Computed values

Compound	Symmetry	System	Method	Remark	Result	experiment
gallium arsenide (GaAs)	#186	lattice fixed to that of GaP	PBEsol	-	calculated lowest direct bandgap 0.922 eV	unstrained GaAs (F-43m): band gap = 1.5 eV (300 K)
Pt2Cu	#140	-	LDA	doubtful: it includes the strain energy of another functional's geometry	formation energy 0.12 eV per atom	-
monoclinic nickel tungstate	-	-	LDA+U	not the ground state	largest local magnetic moment (spin contribution) 1.775 μB	ordered moment = 2.25 μB (for Ni, by neutron diffraction, on a single crystal)
Zr2Mo5CrN8	#10	at 3 GPa	WC	-	near-Fermi-level density of states (DOS, window half-width ≈ 0.4 eV) 0.462 states/eV per atom	-